DFT results

GFN1-xTB (tight binding) predicts that Ge9Si5 in Cm, #8 has a calculated widest gap near the Fermi level of 0.316 eV and a calculated gap between filled and empty levels of 0.316 eV. PBEsol+SOC gives the (110) face of USb (uranium antimonide) in Pm-3m, #221 (13.0 Å thin film) a density of states within about 0.2 eV of the Fermi level of 2.556 states/eV per atom, a largest spin moment on one atom of 2.346 μB and a largest orbital moment on one atom, in size of 2.714 μB. N12 predicts that RbPd2F5 in Imma, #74 has a density of states within about 0.4 eV of the Fermi level of 0.568 states/eV per atom. r²SCAN+SOC gives a neutral Ti antisite on the Mo site (Ti_Mo) in TiMoAlN in P-3m1, #164 (32-atom supercell, referenced to the pure elements) a formation energy of -2.50 eV. LDA gives a neutral Se-on-Sn antisite in Pb2SnSeTe2 in P3m1 (24-atom cell) (remark: doubtful: the moment doesn't fit the electron count, so bands are partly filled on this k-mesh) a net spin moment of the cell of 1.231 μB and a largest spin moment on one atom of 0.436 μB. HSE06 predicts that the (010) face of ordered Mg0.2Hg0.8Te in R3m, #160 (9.2 Å thin film) has an electron affinity of 3.95 eV. r2SCAN gives a Rh substitutional on Co (Rh_Co) in full-Heusler MnCo2Al (1/16 substitution) a density of states within about 0.4 eV of the Fermi level of 0.715 states/eV per atom, a spin polarisation near the Fermi level of 23.01 %, a net spin moment of the cell of 33.29 μB and a largest spin moment on one atom of 2.987 μB. SevenNet-0 (machine-learned potential) gives a neutral Y interstitial (Y_i) in K2YBiS4 in P2/m, #10 (32-atom supercell, referenced to the pure elements) a formation energy of -1.22 eV. PBEsol gives the (100) surface of Na2MgSnSe4 in I-4 (10.3 Å film) a calculated smallest direct gap of 1.786 eV. r2SCAN predicts that a (0001) film of Ag3Cu (about 9 Å thick) has a density of states within about 0.2 eV of the Fermi level of 0.202 states/eV per atom. r2SCAN predicts that a neutral Sc vacancy (site 3 of 3) in YSc6InN8 in P4/mmm (32-atom cell) (remark: doubtful: the moment doesn't fit the electron count, so bands are partly filled on this k-mesh) has a calculated widest gap near the Fermi level of 0.674 eV and a calculated gap between filled and empty levels of 0.000 eV. PBEsol predicts that Li2SiSe3 in Cmc21 has a shear modulus (Hill average) of 11.99 GPa, a Young's modulus (Hill average) of 31.97 GPa, a highest zone-centre vibration of the computed cell of 466.3 cm⁻¹, a Poisson's ratio (Hill average) of 0.334, a longitudinal speed of sound in a polycrystal of 3.754 km/s and a transverse speed of sound in a polycrystal of 1.876 km/s. r2SCAN predicts that LaTiMnB2 in F222, #22 has a net magnetic moment of 0.52 μB/atom. HSE06 gives the (100) face of V5Ge in Cmmm, #65 (6.2 Å thin film) (remark: doubtful: it includes the strain energy of another functional's geometry) a surface energy of 2.77 J/m2. HSE06 predicts that the (100) face of CaRh2Ge2 in I4/mmm, #139 (4.1 Å thin film) (remark: doubtful: it includes the strain energy of another functional's geometry) has a surface energy of 1.51 J/m2. PBEsol+DMFT gives a neutral Co vacancy in CoAl3 in P-3m1 (36-atom cell) a largest lasting moment of a d shell in the paramagnet of 0.320 μB and a largest instantaneous moment of a d shell of 1.384 μB. SCAN+rVV10 predicts that the (100) face of Na2PdSe2 in Cmc2_1, #36 (3.7 Å thin film) has an electron affinity of 2.82 eV. r2SCAN gives a neutral Ge-site vacancy (V_Ge) (site 1 of 6) in Ge6SiC in R3m, #160 (32-atom supercell, referenced to the pure elements) a formation energy of 2.45 eV. WC predicts that the (010) face of Mg2TaN3 in C2/m, #12 (4.6 Å thin film) (remark: doubtful: it includes the strain energy of another functional's geometry) has a surface energy of 3.58 J/m2. r²SCAN+D3(BJ) predicts that Ga2Te5 (digallium pentatelluride) in C2/m, #12 has a volume of 32.0 Å³/atom. LDA predicts that a neutral Sr-site vacancy (V_Sr) (site 2 of 2) in Sr4N2BrI in R-3m, #166 (32-atom supercell) (remark: doubtful: the moment doesn't fit the electron count, so bands are partly filled on this k-mesh) has a calculated widest gap near the Fermi level of 1.664 eV and a calculated gap between filled and empty levels of 0.000 eV. SG4 predicts that the (010) surface of NbNiGe in Pnma (3.7 Å film) (remark: doubtful: it includes the strain energy of another functional's geometry) has a surface energy of 2.33 J/m2. r2SCAN predicts that Sr5N2S2 in C2/m has a volume of 25.2 Å³/atom. PBEsol predicts that the (001) face of TiRuO4 in P2_1/c, #14 (9.7 Å thin film) has a work function of 5.60 eV. HSE06 gives Pb substituting for In in La7In in Fm-3m (1 in 4) a substitution energy of -0.29 eV. SCAN predicts that a neutral Be-site vacancy (V_Be) in BeCdSn2As4 in I-42m, #121 (32-atom supercell, referenced to the pure elements) (remark: doubtful: it includes the strain energy of another functional's geometry) has a formation energy of 2.20 eV. HSE06 predicts that a (11-20)-oriented film of Mo2C (dimolybdenum carbide) (about 10 Å thick, with tungsten in place of the outermost molybdenum) has a work function of 4.22 eV. PBEsol gives a neutral Ba-site vacancy (V_Ba) (next to 2 Se and 4 Te) in ordered BaSe0.25Te0.75 in Cmmm, #65 (32-atom supercell) (remark: doubtful: the moment doesn't fit the electron count, so bands are partly filled on this k-mesh) a net spin moment of the cell of 1.044 μB and a largest spin moment on one atom of 0.221 μB. MACE-MPA-0 (machine-learned potential) gives SrMgSn in Pnma a volume of 29.6 Å³/atom. In the lab, SrMgSn (Pnma) shows a volume of 29.35 Å³/atom (diffraction). HISS+SOC gives the (11-20) surface of Na2SrO2 in P-3m1 (11.2 Å film) an electron affinity of 1.13 eV. PBEsol gives a neutral P antisite on the N site (P_N) (site 5 of 5) in Ga5AlN5P in Cm, #8 (36-atom supercell) a density of states within about 0.4 eV of the Fermi level of 0.028 states/eV per atom. PET-MAD-S 1.6 (machine-learned potential) gives the (110) face of full-Heusler VRu2Ga (4.2 Å thin film) a surface energy of 2.37 J/m2.